{"formula": "Sc₆Ni₇Ga₁₆", "sg": "No. 225", "xc": "PBE", "formation energy per atom [eV/atom]": -0.52}
{"formula": "VWMo₂Si₈", "sg": "No. 119", "xc": "PET-OMAD-S (machine-learned potential)", "formation energy per atom [eV/atom]": -0.55}
{"formula": "Au2SbCl", "sg": "R3m", "xc": "PBEsol+D4", "computed band gap Eg [eV]": 0.00}
{"formula": "ZrNbNi₂", "sg": "No. 6", "xc": "PBEsol", "average volume per atom [Å³/atom]": 15.1}
{"formula": "Ba3ZrHf2O9", "sg": "P4/mmm", "xc": "MACE-MPA-0 (machine-learned potential)", "remark": "without LO-TO splitting", "highest phonon wavenumber at q = 0 (without LO–TO splitting) [cm-1]": 736}
{"formula": "Ti₂Ni₂GeSi₃", "sg": "No. 6", "case": "+2% biaxial strain in the (001) plane", "xc": "PBE", "computed band gap Eg [eV]": 0.00}
{"formula": "TaVN₂", "sg": "No. 187", "xc": "PBE", "lowest q = 0 optical phonon frequency ν_opt (minus sign if imaginary) [cm-1]": 219.5}
{"formula": "Mg2PtPd", "sg": "Fm-3m", "case": "-1% uniaxial strain along [111]", "xc": "PBE", "computed band gap Eg [eV]": 0.00}
{"formula": "CuSb4AlTe8", "sg": "C2/m", "xc": "PBE0", "computed minimum direct band gap [eV]": 0.164}
{"formula": "lithium orthotellurate (Li₆TeO₆)", "sg": "No. 148", "xc": "PBE", "cell length a [Å]": 5.793, "lattice parameter c [Å]": 13.66, "ρ_calc [g cm⁻³]": 3.329, "⟨dNN⟩ [Å]": 1.925, "smallest first-neighbour distance of lithium [Å]": 1.922, "largest Li–ligand distance in the first coordination shell [Å]": 2.107, "lab value": "a = 7.92, c = 6.964 Å (diffraction)"}
{"formula": "Ta₂Ag", "sg": "No. 164", "case": "on the lattice of Mo2Ag", "xc": "PBEsol+SOC", "DOS within ~0.2 eV of EF [states/eV per atom]": 0.987, "average vF [10⁵ m/s]": 3.585}
{"formula": "Fe₂CoNi", "sg": "No. 10", "xc": "PET-OMat-S (machine-learned potential)", "isotropic shear modulus μ (Hill approximation) [GPa]": 63.62, "Young's modulus (Voigt–Reuss–Hill average) [GPa]": 170.8, "VRH Poisson's ratio": 0.343, "polycrystalline longitudinal sound velocity [km/s]": 5.628, "transverse wave speed cT in a polycrystalline solid [km/s]": 2.753, "Debye temperature ΘD from the average sound velocity [K]": 409.8}
{"formula": "Cs₆OCl₄", "sg": "No. 167", "case": "-1.6% uniaxial strain along [11-20]", "xc": "PET-OMAD-S (machine-learned potential)", "average volume per atom [Å³/atom]": 37.0, "lab value": "unstrained Cs6OCl4 (R-3c): volume = 38.18 Å³/atom (diffraction)"}
{"formula": "Hf₃Zr₂S₁₀", "sg": "No. 12", "case": "+2% uniaxial strain along [010]", "xc": "PET-OMat-S+D3(BJ) (machine-learned potential)", "average volume per atom [Å³/atom]": 21.9}
{"formula": "WCu", "sg": "No. 166", "case": "-2.25% biaxial strain in the (0001) plane", "xc": "PBEsol", "computed band gap Eg [eV]": 0.00}
{"formula": "zirconium oxide (ZrO₂)", "sg": "No. 137", "xc": "PBE", "formation energy per atom [eV/atom]": -3.42, "lab value": "ZrO2 (baddeleyite, P21/c): formation enthalpy = -1097.5 kJ/mol (298.15 K)"}
{"formula": "In₂PAs", "sg": "No. 115", "xc": "LDA", "lowest q = 0 optical phonon frequency ν_opt (minus sign if imaginary) [cm-1]": 56.11}
{"formula": "Ca2Mn2SiO7", "sg": "P21", "xc": "PBE+U", "total magnetic moment per atom [μ_B/atom]": 0.00}
{"formula": "HfTi₂VSe₈", "sg": "No. 10", "xc": "PBE", "spin polarisation of the electronic states near the Fermi level [%]": 43.96, "max. atomic spin moment ms [μB]": 1.544}
{"formula": "Sn₂Si₃Ge₅", "sg": "No. 119", "xc": "rSCAN", "formation energy per atom [eV/atom]": 0.08}
{"formula": "Hf₃SiO₈", "sg": "No. 121", "xc": "PBE", "remark": "doubtful: it includes the strain energy of another functional's geometry", "formation energy per atom [eV/atom]": -3.35}
{"formula": "Co5Cu", "sg": "P-62m", "case": "+3.6% uniaxial strain along [1-100]", "xc": "PBEsol", "DOS within ~0.2 eV of EF [states/eV per atom]": 0.764, "spin polarisation of the electronic states near the Fermi level [%]": -60.31, "max. atomic spin moment ms [μB]": 1.706, "energy difference ΔE with respect to the unstrained lattice [meV atom⁻¹]": 9.986}
{"formula": "ilmenite-type lithium metaarsenate", "xc": "r2SCAN+D4", "average volume per atom [Å³/atom]": 9.3, "lab value": "volume = 9.48 Å³/atom (diffraction)"}
{"formula": "Ba2SbTaO6", "sg": "P4/mmm", "xc": "SevenNet-0 (machine-learned potential)", "average volume per atom [Å³/atom]": 15.4}
{"formula": "CdZnS2", "sg": "P3m1", "xc": "PBE+D3", "isotropic shear modulus μ (Hill approximation) [GPa]": 22.61, "Young's modulus (Voigt–Reuss–Hill average) [GPa]": 60.86, "C11 [GPa]": 94.04, "C12 [GPa]": 50.68, "C13 [GPa]": 46.00}
{"formula": "w-BN", "sg": "P63mc", "case": "+2% biaxial strain in the (0001) plane", "xc": "r2SCAN", "computed band gap Eg [eV]": 5.86, "lab value": "unstrained BN (hexagonal, P63/mmc): band gap = 6.0 eV"}
{"formula": "CdMnO₂", "sg": "No. 166", "case": "+2.4% biaxial strain in the (0001) plane", "xc": "PBEsol", "total magnetic moment per atom [μ_B/atom]": 1.24}
{"formula": "BaCaTi₂O₆", "sg": "No. 99", "case": "-1% biaxial strain in the (001) plane", "xc": "PBE", "energy difference ΔE with respect to the unstrained lattice [meV atom⁻¹]": 0.673, "mean in-plane normal stress in the tension-positive convention [GPa]": -0.893}
{"formula": "Pt₂TlS₃", "sg": "No. 164", "case": "-1.5% biaxial strain in the (0001) plane", "xc": "HSE06@PBE", "computed band gap Eg [eV]": 1.81}
{"formula": "HgZnSSe", "sg": "No. 160", "case": "-3.6% uniaxial strain along [0001]", "xc": "PBE", "average volume per atom [Å³/atom]": 24.8}
{"formula": "Nb4CN3", "sg": "C2/m", "case": "C2/m order", "xc": "r2SCAN", "remark": "doubtful: it includes the strain energy of another functional's geometry", "energy per atom referenced to the Pmm2 atomic arrangement [meV atom⁻¹]": -2.172}
{"formula": "BaPbZr₂O₆", "sg": "No. 123", "xc": "mBJ", "remark": "doubtful", "directionally averaged hole effective mass (harmonic mean) [mₑ]": 1.753}